HSE06 run on LiBGeO₄(100) surface (I4̄), thickness t = 4.5 Å finished: calculated E_gap = 3.93 eV
optB88-vdW run on HfZr₂TiTe₈ (P2/m) finished: calculated E_gap = 0.00 eV
HSEsol run on Zn3SSe2 (P63mc), (10-10) surface, 3.4 Å film finished: calculated E_gap = 3.33 eV
HSE06 run on w-BN(101̄0) surface (P6₃mc), thickness t = 8.9 Å finished: calculated E_gap = 5.14 eV [expt.: bulk BN (h-BN, P63/mmc): band gap 6.1 eV]
HSE06@PBE run on Sb₂Se₂Te (R3m), two-dimensional (2D) nanosheet, 2-layer stack finished: calculated E_gap = 0.56 eV
PBE+D3(BJ) run on In₃GaTe₂Se₂ (Cm) finished: calculated E_gap = 0.20 eV
PBEsol run on ZnCdHg2S4 (P-42m) finished: calculated E_gap = 0.24 eV
PBE run on Nb₅Te₄(001) surface (I4/m), thickness t = 7.3 Å finished: calculated E_gap = 0.00 eV
WC run on InGa₃S₄ (Pm) finished: calculated E_gap = 1.68 eV
LDA run on WSSe (P-3m1), sheet, 2 layers finished: calculated E_gap = 0.99 eV [expt.: WSSe (P3m1): optical gap 1.9 eV (film, 1 layer, 0 K, photoluminescence)]
LDA run on BeCo (Pm3̄m) finished: calculated E_gap = 0.00 eV
rev-vdW-DF2 run on α-GeSe (Pnma) finished: calculated E_gap = 0.62 eV [expt.: band gap 1.16 eV (orthorhombic)]
HSE06 run on α-YbH₂ (remark: 4f levels left out) finished: calculated E_gap = 3.76 eV
vdW-DF-cx run on Pd₅PtGe₃ (Amm2) finished: calculated E_gap = 0.00 eV
LDA run on InGaNSb (P3m1), (11-20) surface, 3.9 Å film finished: calculated E_gap = 1.38 eV
revTPSS run on BAlP₂ (R3m) finished: calculated E_gap = 0.45 eV
PBE run on LaGe₂NbO₈ (I4̄m2) finished: calculated E_gap = 2.61 eV
PBEsol run on Li₂AgP(0001) surface (P6₃/mmc), thickness t = 11.5 Å finished: calculated E_gap = 0.00 eV
WC run on PdZrWS₆ (Cm), two-dimensional (2D) nanosheet, 2-layer stack finished: calculated E_gap = 0.00 eV
HSE06 run on 2H-SnS₂ finished: calculated E_gap = 2.09 eV [expt.: band gap 2.28 eV (single crystal, XPS and inverse photoemission)]
LDA run on RbNaF₂(110) surface (P4/mmm), thickness t = 10.6 Å finished: calculated E_gap = 4.60 eV
PBE run on Na₄TlCl₄Br(112̄0) surface (R3̄m), thickness t = 4.1 Å finished: calculated E_gap = 4.18 eV
PBE+D3 run on hexagonal GaTe, two-dimensional (2D) nanosheet, 3-layer stack finished: calculated E_gap = 0.49 eV [expt.: GaTe (P63/mmc): smallest direct gap 1.45 eV (film, optical transmission)]
HSEsol run on InGaAl₂O₆ (Cm) finished: calculated E_gap = 4.19 eV